Computed values

DFT-r2SCAN run on CsNaPb2Br6 (space group R3), neutral vacant lead site (site 2 of 2), 40-site supercell finished: maximum host-atom displacement = 0.853 Å
PET-OMat-S (machine-learned potential) run on NiNbP2 (space group P6_3/mmc) finished: volume per atom = 14.2 Å^3/atom [measured: NiNbP2 (Pnma): volume 13.78 Å³/atom (diffraction)]